Task: estimate the r2SCAN+D3(BJ) result for SeTa<sub>2</sub> (No. 129) (+2.4% strain along [100], no Poisson relaxation).
Answer: density of states within about 0.2 eV of the Fermi energy 0.561 states/eV per atom, energy relative to the unstrained structure 8.310 meV atom⁻¹ and uniaxial stress (+ tensile, − compressive) 5.833 GPa

Task: estimate the GGA-PBEsol result for BaYSe2F (P4/mmm).
Answer: ΔH<sub>f</sub> -2.55 eV atom⁻¹

Task: estimate the r²SCAN result for AlGa<sub>2</sub>N<sub>4</sub>Sc (No. 25) (uniaxial strain ε = +3% along [100]).
Answer: distance from aluminum to the furthest atom in its first coordination sphere 1.944 angstrom and average lateral strain -0.856 %

Task: estimate the r²SCAN result for ZrPt6Si4 (P-6m2).
Answer: density of states within about 0.4 eV of the Fermi energy 0.318 states/eV per atom

Task: estimate the HSEsol result for Al6P3As2Sb (Pmm2).
Answer: calculated E<sub>g</sub>^dir 1.530 eV

Experimentally, unstrained Cd5SeTe4 (alloy, F-43m) has a band gap of 1.43 eV (photoluminescence).
Q: What does r²SCAN give for Cd<sub>5</sub>SeTe<sub>4</sub> (No. 160) (-1% isotropic strain within the (0001) plane)?
A: The calculated E<sub>g</sub>^dir is 0.814 eV.

Q: What does r²SCAN give for HfN<sub>3</sub>V<sub>2</sub> (No. 187)?
A: The average volume per atom is 9.5 Å³/atom.

Task: estimate the r²SCAN result for CuIr<sub>2</sub>W (No. 139) (remark: without LO-TO splitting).
Answer: ω<sub>max</sub>(Γ) 215 cm-1

Q: What does LDA give for CoNiTe<sub>4</sub> (No. 14)?
A: The density of states within about 0.4 eV of the Fermi energy is 0.663 states/eV per atom.

Task: estimate the HSE result for AsBaH (No. 11).
Answer: volumetric mass density 4.476 g cm⁻³, mean nearest-neighbor separation 1.993 angstrom, length of lattice vector a 4.630 angstrom, unit-cell edge length b 5.035 angstrom, c 6.837 angstrom and conventional unit cell angle β 96.87 deg

Q: What does MACE-MPA-0 (machine-learned potential) give for Hf5ZrO6 (P-6)?
A: The compression modulus is 168 GPa.

Task: estimate the r²SCAN result for Al<sub>2</sub>As<sub>5</sub>Ga<sub>3</sub> (No. 160).
Answer: frequency of the lowest Γ-point optical mode (negative values denote imaginary frequencies) 46.49 cm-1, mean κ<sub>lat</sub> (T = 300 K) 35.92 W/(m·K), lattice thermal conductivity perpendicular to the c axis at 300 K 40.77 W/(m·K) and isotopically pure lattice thermal conductivity κ<sub>pure</sub> at 300 K, averaged over x, y and z 36.55 W/(m·K)